First-principles data

1. tetragonal NpPt₂Ge₂ (space group I4/mmm, No. 139): DFT (PBEsol) (remark: not the ground state) atomic volume 17.8 Å³/atom
2. rhombohedral Pb₅SnZnSe₇ (space group R3m, No. 160), [0001] axis strained uniaxially by -1%: DFT (r2SCAN) atomic volume 27.6 Å³/atom
3. tetragonal FePt₃ (space group I4/mmm, No. 139), -1.5% (001) biaxial strain: DFT-LDA atomic volume 13.8 Å³/atom [observed: unstrained FePt3 (Pm-3m): volume = 14.42 Å³/atom (diffraction)]
4. orthorhombic TiMnPdCd (space group Pmmm, No. 47), -1.5% (010) biaxial strain: DFT (PBEsol) (remark: doubtful) atomic volume 14.9 Å³/atom
5. cubic Ba₂GaTaO₆ (space group Fm3̄m, No. 225): DFT (PBEsol) atomic volume 13.0 Å³/atom
6. Cu3Au-type Pt₃Sn, [111] axis strained uniaxially by -2%: PET-OMAD-S (machine-learned potential) atomic volume 16.0 Å³/atom [observed: unstrained Pt3Sn (Pm-3m): volume = 16.00 Å³/atom (diffraction)]
7. SnHfSSe3 (space group Pm): r²SCAN+rVV10 atomic volume 25.4 Å³/atom
8. Ag2ZnSnS4 (space group Fmm2): WC atomic volume 22.7 Å³/atom